Calculated properties

Task: estimate the MS2 result for an isolated sheet of GeSSe (remark: doubtful).
Answer: ionisation energy 6.3 eV

Q: What does MEAM (force field) give for rock-salt niobium(IV) carbide (No. 225) (biaxial ε∥ = -2.4%, (001) plane) (remark: without LO-TO splitting)?
A: The highest phonon wavenumber at q = 0 (without LO–TO splitting) is 565 1/cm.
Experimentally, unstrained NbC (Fm-3m) has a zone-centre TO phonon of 17 THz (zone-centre optical mode, TO and LO not distinguished).

Q: What does PET-OMAD-S (machine-learned potential) give for hexagonal Ge3N8Si3 (No. 174) ((0001)-plane biaxial strain: -2.25%, cell clamped out of plane)?
A: The energy relative to the unstrained structure is 18.06 meV/atom and the average in-plane stress (tensile positive) is -11.57 GPa.

Q: What does PBE give for an isolated sheet of molybdic oxide (biaxially strained in plane by +2.4%)?
A: The ionisation energy is 8.6 eV.

Q: What does PBE+D3(BJ) give for orthorhombic Al2B3GaN6 (No. 38) (under an applied pressure of 3 GPa)?
A: The longest B–neighbour distance in the first coordination sphere is 1.669 Å and the ΔV/V is -7.283 %.

Q: What does PET-OMat-S (machine-learned potential) give for sphalerite (zinc(II) sulfide) (biaxial ε∥ = +1.5%, (001) plane) (remark: without LO-TO splitting)?
A: The highest phonon wavenumber at q = 0 (without LO–TO splitting) is 255 1/cm.
When unstrained ZnS (F-43m) is measured, the highest zone-centre phonon is 276.9 cm⁻¹ (inelastic neutron scattering at room temperature).

Q: What does r2SCAN give for cubic Ag2InLu (No. 225)?
A: The DOS near EF (about ±0.2 eV) is 0.325 states/eV per atom and the mean magnitude of the group velocity on the Fermi surface is 8.091 10⁵ m/s.

Q: What does r²SCAN+rVV10 give for WSeTe (P63mc)?
A: The G_VRH is 36.06 GPa, the Hill-averaged Young's modulus is 86.07 GPa, the elastic stiffness coefficient c11 is 169.6 GPa, the elastic stiffness coefficient c12 is 32.14 GPa and the elastic stiffness coefficient c13 is 11.65 GPa.

Q: What does PET-MAD-S 1.6 (machine-learned potential) give for Y2Sc4InN7 (R3m)?
A: The elastic stiffness coefficient c44 is 118.9 GPa, the Hill-averaged Poisson ratio is 0.206, the longitudinal acoustic velocity (polycrystalline average) is 7.972 km s⁻¹, the polycrystalline transverse sound velocity is 4.853 km s⁻¹ and the θD from elastic constants is 689.5 K.

Task: estimate the PBEsol result for tetragonal HfN3TiV (No. 107) (biaxial ε∥ = -0.5%, (001) plane).
Answer: calculated bandgap 0.0 eV

Task: estimate the r²SCAN+rVV10 result for CsCl-type CuTi.
Answer: average volume per atom 14 A^3/atom
In experiments on CuTi (P4/mmm), the volume is 14.08 Å³/atom (diffraction).

Q: What does WC give for an isolated sheet of SSeSn (remark: doubtful)?
A: The electron affinity (EA) is 5.4 eV.